First-principles data

Ga<sub>3</sub>AlSb<sub>3</sub>As (space group Amm2) was studied in DFT (PBE), where its average volume per atom equals 28.4 Å3/atom.
IrRh4Al5 (space group P4/m) was studied in DFT (PBEsol), where its average volume per atom equals 13.2 Å3/atom.
Within DFT (PBE), ordered AlAs<sub>0.5</sub>Sb<sub>0.5</sub> (space group P3m1) is found to have an average volume per atom of 26.7 Å3/atom.
ZrCr2Nb2N5 (space group Imm2) was studied in PET-OMat-S (machine-learned potential) (remark: not the ground state), where its average volume per atom equals 10.5 Å3/atom.
Within r²SCAN+rVV10, SnTi<sub>2</sub>SiO<sub>8</sub> (space group Cmm2) is found to have an average volume per atom of 10.1 Å3/atom.
Within DFT (r2SCAN), KNaO (space group F-43m) (at 20 GPa) is found to have an average volume per atom of 13.7 Å3/atom.
NiRu<sub>3</sub>Si<sub>8</sub> (space group Pm-3m) was studied in PET-OMat-S (machine-learned potential), where its average volume per atom equals 14.8 Å3/atom.
NiRu (space group P4/mmm) was studied in DFT (PBEsol), where its average volume per atom equals 11.9 Å3/atom.
CuCl2 (space group Pnnm) (-3% biaxial strain in the (010) plane) was studied in DFT (LDA) (remark: doubtful), where its average volume per atom equals 19.0 Å3/atom. Measurements on unstrained CuCl2 (C2/m) find a volume of 21.92 Å³/atom (diffraction).
Within DFT (PBEsol), CaPt<sub>5</sub> (space group P6/mmm) ((11-20)-plane biaxial strain: -2%) is found to have an average volume per atom of 17.5 Å3/atom.
PtPdSi<sub>2</sub> (space group Pmc2<sub>1</sub>) ((001)-plane biaxial strain: -1%) was studied in SevenNet-0 (machine-learned potential), where its average volume per atom equals 15.2 Å3/atom.
Within DFT (r2SCAN), VGeSi (space group Fdd2) is found to have an average volume per atom of 13.5 Å3/atom.
Within DFT (PBE), HfZrN2 (space group P-6m2) (+3% biaxial strain in the (11-20) plane) is found to have an average volume per atom of 12.4 Å3/atom.
Within PBE+D3, PbGeC<sub>2</sub> (space group P-4m2) is found to have an average volume per atom of 15.0 Å3/atom.
MgSnO3 (space group Pm-3m) was studied in DFT (PBE), where its average volume per atom equals 13.1 Å3/atom.
Within DFT (PBEsol), ullmannite NiSbS ((001)-plane biaxial strain: +1.6%) is found to have an average volume per atom of 17.1 Å3/atom. Measurements on unstrained NiSbS (P213) find a volume of 16.95 Å³/atom (diffraction).
Cu<sub>2</sub>Ni<sub>2</sub>O<sub>3</sub> (space group Fddd) was studied in PBE+U, where its average volume per atom equals 12.7 Å3/atom.
Within PET-OMat-S (machine-learned potential), ordered Sn<sub>0.125</sub>Si<sub>0.375</sub>Ge<sub>0.5</sub> (space group Pmm2) is found to have an average volume per atom of 23.7 Å3/atom.
Within DFT (r2SCAN), Mo<sub>3</sub>Al<sub>8</sub> (space group C2/m) (uniaxial [010] strain of -2%) is found to have an average volume per atom of 14.8 Å3/atom.
LuF<sub>3</sub> (space group P-3m1) (at 12 GPa) was studied in PET-OMat-S+D3(BJ) (machine-learned potential), where its average volume per atom equals 12.2 Å3/atom.
Within PET-OMat-S (machine-learned potential), In<sub>2</sub>BiBr (space group Imm2) ((001)-plane biaxial strain: +1.5%) (remark: doubtful: it relaxed to a cell whose proportions differ from the given one's by over 8%) is found to have an average volume per atom of 32.9 Å3/atom.
LiPd<sub>2</sub>Sn (space group Fm-3m) was studied in DFT (r2SCAN), where its average volume per atom equals 15.6 Å3/atom. In experiments on LiPd2Sn (Fm-3m), the volume is 15.36 Å³/atom (diffraction).
Within vdW-DF-cx, 2H-MoTe<sub>2</sub> (uniaxial [1-100] strain of +1.2%) is found to have an average volume per atom of 25.3 Å3/atom. In experiments on unstrained MoTe2 (P63/mmc), the volume is 24.96 Å³/atom (diffraction).
MoCr2Si6 (space group C222) (-1.6% biaxial strain in the (001) plane) was studied in PET-OMAD-S+D3(BJ) (machine-learned potential), where its average volume per atom equals 11.5 Å3/atom.